First-principles data

Calculations on Nb2AlC (P6_3/mmc) (in the Nb2SC lattice) with r²SCAN yield a theoretical band gap of 0.00 eV. As measured, unstrained Nb2AlC (MAX phase, P63/mmc) has a band gap of 0 eV (a metal, no gap).
With GFN1-xTB (tight binding), we obtain for B4PN3 (Cm) a theoretical band gap of 3.46 eV.
With HSE, we obtain for zinc-blende InP (at 8 gigapascals) a theoretical smallest direct gap of 2.063 eV. Experiment gives InP (cubic (-43m), F-43m) at ambient pressure a band gap of 1.35 eV.
Calculations on CrB-type NbB (Cmcm) (+1% [010] uniaxial strain) with r²SCAN yield a resistivity at 300 K of 10.0 μΩ cm. Experiment gives unstrained NbB (Cmcm) a resistivity of 64.5 μΩ cm (293 K, compiled value from a 1956 measurement).